| crystal | symmetry | case | functional | remark | result | measured |
|---|---|---|---|---|---|---|
| CsN3 | R-3m | - | LDA | - | directionally averaged hole effective mass (harmonic mean) 1.512 m_e; G_Hill 2.37 GPa; Hill-averaged Young's modulus 6.87 GPa; stiffness matrix element C11 24.80 GPa; stiffness matrix element C12 16.95 GPa | - |
| LiLuNiSn | F-43m | under biaxial strain of +2% in the (001) plane, other dimensions fixed | LDA | - | softest optical mode frequency at q = 0 (negative if unstable) 140.2 cm-1 | - |
| VHg2 | I4/mmm | - | HSEsol | - | D(E) averaged from about 0.4 eV below to about 0.4 eV above E_F 0.356 states/eV per atom; maximum site-projected spin moment 1.259 μ_B | - |
| InGa3BAs5 | Cm | - | r²SCAN+D3(BJ)-ATM | - | volume 21.5 Å^3/atom | - |
| LiYPtSn | F-43m | - | LDA | doubtful | conduction-band effective mass 1.22 m_e | - |
| SiC | Imm2 | +3% biaxial strain in the (001) plane | r²SCAN | - | distance from silicon to the furthest atom in its first coordination sphere 1.958 Å; strain perpendicular to the (001) plane -1.253 % | - |
| PbAs2S4 | R-3m | - | LDA | - | volume 20.6 Å^3/atom | PbAs2S4 (Pnma): volume = 23.16 Å³/atom (diffraction) |
| FeCu2Ga4 | I4/mmm | ε_biax = -1% in the (100) plane | MACE-MPA-0 (machine-learned potential) | without LO-TO splitting | highest optical phonon frequency at Γ 258 cm-1 | - |
| Mg3Hg2ZnSe6 | P3m1 | - | DSH | - | calculated lowest direct bandgap 1.513 eV | - |
| InGaAlVAs4 | Pm | - | MACE-MPA-0 (machine-learned potential) | - | volume 24.8 Å^3/atom | - |
| SrMgCdH6 | P312 | - | SCAN+rVV10 | - | calculated bandgap energy 2.35 eV | - |
| ZrV4W | F-43m | - | HISS | - | D(E) averaged from about 0.2 eV below to about 0.2 eV above E_F 0.939 states/eV per atom | - |
| BaGeAs2O8 | C2/m | - | r²SCAN+D3(BJ)-ATM | - | softest optical mode frequency at q = 0 (negative if unstable) 69.80 cm-1; direction-averaged optical dielectric constant 3.128; mean long-wavelength refractive index 1.769 | - |
| Nb2VRh | P4/mmm | - | PET-OMat-S (machine-learned potential) | - | incompressibility 198 GPa | - |
| L12 TiPt3 | Pm-3m | pressurized to 8 GPa | MEAM (force field) | - | volume 14.9 Å^3/atom | TiPt3 (Pm-3m) at ambient pressure: volume = 14.80 Å³/atom (diffraction) |
| Sc2TiZnN | P4/mmm | - | PBEsol | without LO-TO splitting | highest optical phonon frequency at Γ 588 cm-1 | - |